vanadium(V) sulfide (V$_{2}$S$_{5}$) [I4/mmm] by DFT (PBE) → theoretical density 2.125 g cm⁻³, average nearest-neighbour interatomic distance 2.204 Å, length of lattice vector a 6.132 Å, c 10.90 Å, mean bond length between the S site and its 2 nearest neighbours 2.224 Å [lab value: V2S5 (phase not stated): density = 3 g/cm³ (specific gravity)]
iron orthotantalate (FeTaO$_{4}$) [F222] by DFT (PBE) → theoretical density 6.608 g cm⁻³, average nearest-neighbour interatomic distance 1.986 Å, length of lattice vector a 5.474 Å, cell parameter along the b axis 5.475 Å, c 10.09 Å, mean bond length between the Ta site and its 6 nearest neighbours 1.985 Å
IrCoNiPdSi$_{8}$ [R3m] by DFT (PBE) → theoretical density 6.127 g cm⁻³, average nearest-neighbour interatomic distance 2.373 Å, length of lattice vector a 3.921 Å, c 39.15 Å, mean bond length between the Ir site and its 8 nearest neighbours 2.450 Å
Ba$_{2}$TlReO$_{6}$ [Fm$\bar{3}$m] by DFT (PBE) → theoretical density 7.147 g cm⁻³, average nearest-neighbour interatomic distance 2.212 Å, length of lattice vector a 8.911 Å, mean bond length between the Tl site and its 6 nearest neighbours 2.567 Å
TiWO5 [I4mm] by DFT (PBEsol) → theoretical density 4.268 g cm⁻³, average nearest-neighbour interatomic distance 1.843 Å, length of lattice vector a 5.127 Å, c 9.227 Å, mean bond length between the Ti site and its 5 nearest neighbours 1.885 Å
CaPbHf$_{2}$O$_{6}$ [P4/mmm] by DFT (PBE) → theoretical density 8.279 g cm⁻³, average nearest-neighbour interatomic distance 2.223 Å, length of lattice vector a 4.124 Å, c 8.257 Å, mean bond length between the Hf site and its 6 nearest neighbours 2.063 Å
TaCo$_{6}$Ge$_{6}$ [P6/mmm] by DFT (PBE) → theoretical density 9.497 g cm⁻³, average nearest-neighbour interatomic distance 2.453 Å, length of lattice vector a 5.025 Å, c 7.757 Å, mean bond length between the Ta site and its 20 nearest neighbours 3.031 Å
AlGa3Sb4 [P-43m], -3.6% biaxial strain in the (110) plane by DFT (PBE) → theoretical density 5.237 g cm⁻³, average nearest-neighbour interatomic distance 2.633 Å, shortest bond length from Sb to its first coordination sphere 2.631 Å, longest Sb bond length in the first coordination shell 2.676 Å, relative change in the (110) interplanar spacing 2.643 %
Zr$_{2}$S$_{2}$SeTe [P3m1] by PBE+D3(BJ) → theoretical density 5.118 g cm⁻³, average nearest-neighbour interatomic distance 2.631 Å, length of lattice vector a 3.722 Å, c 12.26 Å, mean bond length between the Zr site and its 6 nearest neighbours 2.676 Å
Ba2TiZrO6 [P4/mmm] by DFT (r2SCAN) → theoretical density 6.130 g cm⁻³, average nearest-neighbour interatomic distance 2.187 Å, length of lattice vector a 5.785 Å, c 4.126 Å, mean bond length between the Ba site and its 12 nearest neighbours 2.901 Å
PbSrRu$_{2}$O$_{6}$ [Amm2] by DFT (PBEsol) → theoretical density 8.193 g cm⁻³, average nearest-neighbour interatomic distance 2.090 Å, length of lattice vector a 7.393 Å, cell parameter along the b axis 3.220 Å, c 10.10 Å, mean bond length between the Pb site and its 8 nearest neighbours 2.563 Å
LiAg$_{2}$ [Fd$\bar{3}$m], +1% biaxial strain in the (001) plane by DFT (PBE) → theoretical density 6.171 g cm⁻³, average nearest-neighbour interatomic distance 2.908 Å, shortest bond length from Li to its first coordination sphere 3.210 Å, longest Li bond length in the first coordination shell 3.389 Å, relative change in the (001) interplanar spacing -1.225 %
Ni$_{3}$Si$_{5}$Sb [P3m1] by DFT (PBEsol) → theoretical density 5.550 g cm⁻³, average nearest-neighbour interatomic distance 2.334 Å, length of lattice vector a 3.815 Å, c 10.40 Å, mean bond length between the Sb site and its 10 nearest neighbours 2.897 Å
ScInSe$_{2}$Te [R3m] by PBE+D3(BJ) → theoretical density 5.632 g cm⁻³, average nearest-neighbour interatomic distance 2.751 Å, length of lattice vector a 4.000 Å, c 28.43 Å, mean bond length between the In site and its 6 nearest neighbours 2.902 Å
CaCdC$_{2}$O$_{6}$ [R$\bar{3}$] by DFT (PBE) → theoretical density 3.654 g cm⁻³, average nearest-neighbour interatomic distance 1.512 Å, length of lattice vector a 5.037 Å, c 16.91 Å, mean bond length between the Ca site and its 6 nearest neighbours 2.379 Å
BaFCl [P4/nmm] by DFT (LDA) → theoretical density 4.842 g cm⁻³, average nearest-neighbour interatomic distance 2.781 Å, length of lattice vector a 4.310 Å, c 7.081 Å, mean bond length between the Ba site and its 4 nearest neighbours 2.605 Å [lab value: density = 4.51 g/cm³ (tetragonal, 291 K), a = 4.416, c = 7.248 Å (diffraction)]
chalcopyrite CuAlS2 [I-42d] by DFT (PBEsol) → theoretical density 3.551 g cm⁻³, average nearest-neighbour interatomic distance 2.270 Å, length of lattice vector a 5.258 Å, c 10.46 Å, mean bond length between the Al site and its 4 nearest neighbours 2.266 Å [lab value: density = 3.47 g/cm³ (chalcopyrite), a = 5.323 Å]
HfPtS$_{2}$Se$_{2}$ [P3m1] by PBE+D3(BJ) → theoretical density 7.520 g cm⁻³, average nearest-neighbour interatomic distance 2.526 Å, length of lattice vector a 3.657 Å, c 11.35 Å, mean bond length between the Hf site and its 6 nearest neighbours 2.549 Å
cubic perovskite lead metastannate by DFT (PBEsol) → theoretical density 9.187 g cm⁻³, average nearest-neighbour interatomic distance 2.205 Å, length of lattice vector a 4.073 Å, mean bond length between the Sn site and its 6 nearest neighbours 2.037 Å [lab value: PbSnO3 (phase not stated): density = 8.1 g/cm³]
NaBSe$_{2}$ [P3m1] by DFT (LDA) → theoretical density 3.976 g cm⁻³, average nearest-neighbour interatomic distance 2.162 Å, length of lattice vector a 3.562 Å, c 7.287 Å, mean bond length between the Na site and its 4 nearest neighbours 2.708 Å
LaYAl$_{2}$Se$_{6}$ [R32] by DFT (PBEsol) → theoretical density 5.503 g cm⁻³, average nearest-neighbour interatomic distance 2.588 Å, length of lattice vector a 7.080 Å, c 15.76 Å, mean bond length between the Se site and its 2 nearest neighbours 2.524 Å
BaSrZr$_{2}$O$_{6}$ [P4/mmm] by DFT (PBE) → theoretical density 5.663 g cm⁻³, average nearest-neighbour interatomic distance 2.269 Å, length of lattice vector a 5.933 Å, c 4.193 Å, mean bond length between the Zr site and its 6 nearest neighbours 2.097 Å
Ca2RuSnO6 [P4/mmm] by DFT (PBE) → theoretical density 5.154 g cm⁻³, average nearest-neighbour interatomic distance 2.143 Å, length of lattice vector a 3.969 Å, c 8.097 Å, mean bond length between the Ca site and its 12 nearest neighbours 2.826 Å
CoNi$_{3}$ [P6$_{3}$/mmc] by DFT (PBEsol) → theoretical density 9.377 g cm⁻³, average nearest-neighbour interatomic distance 2.443 Å, length of lattice vector a 4.902 Å, c 4.000 Å, shortest distance between nickel and a neighbouring atom 2.442 Å
NbWMo$_{2}$Si$_{8}$ [I$\bar{4}$m2] by DFT (PBE) → theoretical density 6.892 g cm⁻³, average nearest-neighbour interatomic distance 2.640 Å, length of lattice vector a 4.576 Å, c 15.95 Å, mean bond length between the Nb site and its 10 nearest neighbours 2.653 Å
1T-NiTe2 [P-3m1] by PBE+D3(BJ) → theoretical density 7.984 g cm⁻³, average nearest-neighbour interatomic distance 2.575 Å, length of lattice vector a 3.837 Å, c 5.121 Å, mean bond length between the Ni site and its 6 nearest neighbours 2.575 Å [lab value: density = 7.72 g/cm³ (directly measured), a = 3.854 Å (CdI2 type)]
VFeB$_{8}$ [P2/m] by DFT (PBEsol) → theoretical density 4.376 g cm⁻³, average nearest-neighbour interatomic distance 1.792 Å, length of lattice vector a 4.640 Å, cell parameter along the b axis 2.923 Å, c 5.408 Å, lattice angle β of the conventional cell 90.06 °
Zr$_{2}$CN [R$\bar{3}$m] by DFT (PBE) → theoretical density 6.902 g cm⁻³, length of lattice vector a 3.284 Å, mean bond length between the Zr site and its 6 nearest neighbours 2.323 Å
titanium(IV) carbide (TiC) [P6$_{3}$/mmc] by DFT (PBE) → theoretical density 4.095 g cm⁻³, average nearest-neighbour interatomic distance 2.087 Å, length of lattice vector a 3.614 Å, c 4.292 Å, mean bond length between the Ti site and its 4 nearest neighbours 2.102 Å [lab value: a = 3.06 Å (hexagonal martensite, deformation-induced martensite); TiC (Fm-3m): density = 4.8 g/cm³]
barium aluminum tantalate (Ba$_{2}$AlTaO$_{6}$) [P4/mmm] by DFT (PBEsol) → theoretical density 7.561 g cm⁻³, average nearest-neighbour interatomic distance 2.127 Å, length of lattice vector a 3.992 Å, c 7.973 Å, mean bond length between the Al site and its 5 nearest neighbours 2.000 Å
CoFe [Imma] by DFT (PBE) → theoretical density 8.355 g cm⁻³, average nearest-neighbour interatomic distance 2.484 Å, length of lattice vector a 4.967 Å, cell parameter along the b axis 7.394 Å, c 4.969 Å [lab value: CoFe (phase not stated): density = 8031 kg/m³]
Na3As-type trisodium antimonide by DFT (PBEsol) → theoretical density 2.750 g cm⁻³, average nearest-neighbour interatomic distance 3.102 Å, length of lattice vector a 5.309 Å, c 9.437 Å, mean bond length between the Sb site and its 11 nearest neighbours 3.287 Å [lab value: density = 2.67 g/cm³ (hexagonal, calculated density), a = 5.366 Å]